NbSeSI<sub>2</sub>, 2D sheet by PBE0@PBE → E<sub>vac</sub> − E<sub>VBM</sub> 5.85 eV
ZnSnS<sub>2</sub> [R3m], 2D sheet, 1 layer by rev-vdW-DF2 (remark: doubtful) → E<sub>vac</sub> − E<sub>VBM</sub> 6.20 eV
MgCdZn<sub>2</sub>O<sub>4</sub>(11-20) surface [P3m1], 6.7 Å film by DFT (PBE) → E<sub>vac</sub> − E<sub>VBM</sub> 5.71 eV
wurtzite InSb [P63mc], (10-10) surface, 15.9 Å film by WC → E<sub>vac</sub> − E<sub>VBM</sub> 4.41 eV; vs experimental value: InSb (F-43m): ionisation energy 4.77 eV
SiO2 [Cc], (010) surface, 13.2 Å film by PBE+D3(BJ) → E<sub>vac</sub> − E<sub>VBM</sub> 6.55 eV; vs experimental value: SiO2 (amorphous): ionisation energy 9.4 eV
PbSn2O3 [P21/m], sheet, 1 layer by rev-vdW-DF2 → E<sub>vac</sub> − E<sub>VBM</sub> 5.11 eV
Li<sub>2</sub>GaAlO<sub>4</sub>(010) surface [C2/m], 7.1 Å film by DFT (PBEsol) → E<sub>vac</sub> − E<sub>VBM</sub> 5.84 eV
hafnium zirconate (HfZrO<sub>4</sub>) [P2<sub>1</sub>/m], (010) facet, 5.4 Å film by DFT (PBEsol) → E<sub>vac</sub> − E<sub>VBM</sub> 5.84 eV
In2NP [R3m], (11-20) surface, 5.7 Å film by DFT (PBEsol) → E<sub>vac</sub> − E<sub>VBM</sub> 5.03 eV
In<sub>5</sub>P<sub>3</sub>Sb<sub>2</sub>(11-20) surface [R3m], 8.7 Å film by PBE+D3(BJ) → E<sub>vac</sub> − E<sub>VBM</sub> 4.89 eV
stannic oxide (SnO<sub>2</sub>), (010)-cut slab, about 12 Å thick, with S for the outermost O by LAK → E<sub>vac</sub> − E<sub>VBM</sub> 6.04 eV
PbSnSTe [R3m], (11-20) surface, 4.3 Å film by DFT (PBEsol) → E<sub>vac</sub> − E<sub>VBM</sub> 4.69 eV
CdHgZn2S4 [Cm], (010) surface, 3.9 Å film by DFT (PBEsol) → E<sub>vac</sub> − E<sub>VBM</sub> 6.17 eV
orthorhombic indium(II) sulfide(001) surface, 5.9 Å film by HSE06@PBE → E<sub>vac</sub> − E<sub>VBM</sub> 5.98 eV
titania (TiO<sub>2</sub>) [Pnma], (001) facet, 18.1 Å film by DFT-LDA → E<sub>vac</sub> − E<sub>VBM</sub> 6.82 eV; vs experimental value: TiO2 (P42/mnm): ionisation energy 7.57 eV (single crystal, (001) face, UPS work function plus XPS valence-band edge)
cadmium(II) chloride (CdCl<sub>2</sub>), 2D sheet by LAK → E<sub>vac</sub> − E<sub>VBM</sub> 8.51 eV
rhombohedral germanium monoselenide(11-20) surface [R3m], 3.9 Å film by HSE06@PBE → E<sub>vac</sub> − E<sub>VBM</sub> 5.34 eV; vs experimental value: GeSe (orthorhombic layered, Pnma): ionisation energy 5.48 eV (XPS)
GeSiO4 [Pmn21], (100) surface, 5.5 Å film by DFT-LDA → E<sub>vac</sub> − E<sub>VBM</sub> 8.30 eV
Sn<sub>3</sub>SSe<sub>5</sub> [R3], 2D sheet, 2 layers by PBE+D3(BJ) (remark: doubtful) → E<sub>vac</sub> − E<sub>VBM</sub> 6.08 eV
lead dibromide (PbBr<sub>2</sub>) [P6<sub>3</sub>mc], 2D sheet, 1 layer by DFT-LDA → E<sub>vac</sub> − E<sub>VBM</sub> 7.02 eV
rock-salt BaO [Fm-3m], (001) surface, 8.4 Å film by r2SCAN+D3(BJ) → E<sub>vac</sub> − E<sub>VBM</sub> 3.19 eV; vs experimental value: BaO (Fm-3m): ionisation energy 5 eV (photoemission threshold)
NaInTe2 [I4/mcm], (101) surface, 10.8 Å film by PBE0@PBE → E<sub>vac</sub> − E<sub>VBM</sub> 5.74 eV
Bi2ScSbSe2Te4 [Pm], sheet, 2 layers by PBE+D3(BJ) (remark: doubtful) → E<sub>vac</sub> − E<sub>VBM</sub> 5.21 eV
SnGeSSe [R3m], (11-20) surface, 4.0 Å film by DFT (PBEsol) → E<sub>vac</sub> − E<sub>VBM</sub> 4.86 eV